We ran r2SCAN0 on F48 In8 La1 Sc7 in R3 and found that its calculated band gap is 9.3 eV.
We ran r2SCANh on In1 N6 Re3 in P6322 and found that its calculated band gap is 1.1 eV.
When Li2Tl in P6/mmm is calculated with DFT-r2SCAN, the calculated band gap is 0.0 eV.
When Hf2 O24 Sb1 Ti9 in P2 is calculated with DFT-HSE06, the calculated band gap is 2.1 eV.
When HgGa2Se2 in R-3m is calculated with DFT-HSE06, the calculated band gap is 1.7 eV.
When Cd1 I2 Se3 in P-1 is calculated with DFT-HSE06, the calculated band gap is 2.1 eV.
When I1 Lu1 S1 in Pmmn is calculated with DFT-HSE06, the calculated band gap is 3.7 eV.
We ran an optimally tuned hybrid with spin-orbit coupling on wurtzite-derived Zn3WN4 and found that its calculated band gap is 3.9 eV. Experimentally, it has a band gap of 4.0 eV (powder, diffuse reflectance).
We ran HSE06+D3 on As1 Cs5 S4 in Cmc21 and found that its calculated band gap is 2.7 eV.
We ran DFT-HSE06 on lithium orthoniobate in Pnma and found that its calculated band gap is 6.9 eV.
We ran DFT-HSE06 on 8H-silicon carbide in P63mc and found that its calculated band gap is 2.7 eV. Measurements on it find a band gap of 2.86 eV (8H, indirect, exciton gap).
We ran DFT-HSE06 on Al2 Lu1 O6 Sc1 in Pmn21 and found that its calculated band gap is 6.8 eV.
When Cs1 N4 Ta1 W1 in P-3 is calculated with DFT-HSE06, the calculated band gap is 2.9 eV.
We ran DFT-HSE06 on Ge1 Si1 in R-3m and found that its calculated band gap is 0.9 eV. Measurements on Si0.5Ge0.5 (alloy, amorphous) find an optical gap of 1.45 eV (film, hydrogenated a-Si,Ge:H, about 50 at.% Ge, glow discharge, Tauc plot).
When Mg3Be4Te7 in C2 is calculated with DFT-HSE06, the calculated band gap is 2.8 eV.
When Ga1 H2 O4 Tl1 in P21/m is calculated with an optimally tuned hybrid with spin-orbit coupling, the calculated band gap is 3.2 eV.
When Li4Hf2O5 in P1 is calculated with DFT-r2SCAN, the calculated band gap is 1.2 eV.
When osarsite (OsAsS) in P21/c is calculated with DFT-HSE06, the calculated band gap is 1.9 eV. Measurements on it find an optical gap of 1.3 eV (298 K, approximate, diffuse reflectance).
We ran r2SCAN+rVV10 on Ba2 H6 Ru1 in Fm-3m and found that its calculated band gap is 2.1 eV.
When Be1 Te4 Zn3 in P-43m is calculated with HSEsol, the calculated band gap is 2.7 eV.
We ran DD-RSH-CAM with spin-orbit coupling on Be8 Mg3 Sn1 Te12 in P1 and found that its calculated band gap is 1.2 eV.
We ran DFT-r2SCAN on TaMnGa2Al4 in P4/mmm and found that its calculated band gap is 0.0 eV.
We ran DFT-r2SCAN on MgHf4O9 in I-4 and found that its calculated band gap is 5.0 eV.
We ran DFT-PBEsol on B3 C1 Sc2 in P6/mmm and found that its calculated band gap is 0.0 eV.
We ran DFT-r2SCAN on Cr1 Mn5 N2 in Cmmm and found that its calculated band gap is 0.0 eV.
We ran DFT-HSE06 on Gd1 Hf1 Mg1 O6 Rb3 in C2 and found that its calculated band gap is 5.0 eV.
When Ge4 S1 Se3 in R3m is calculated with DFT-HSE06, the calculated band gap is 0.5 eV. As measured, GeS0.25Se0.75 (alloy, Pnma) has a band gap of 1.27 eV (nanostructure, diffuse reflectance).
We ran r2SCAN+U on Ag23 F48 In1 K1 Ni7 in P-1 and found that its calculated band gap is 0.2 eV.
When MgSnO2(OH)2 in Pm is calculated with DFT-HSE06, the calculated band gap is 4.7 eV.
When Ga1 Pa1 Se4 in C2/m is calculated with DD-r2SCANH with spin-orbit coupling, the calculated band gap is 2.4 eV.
When Se7 Si4 Te1 in P2 is calculated with DFT-HSE06, the calculated band gap is 2.9 eV.
We ran DFT-r2SCAN on Mn4 N5 Sc1 in Immm and found that its calculated band gap is 0.0 eV.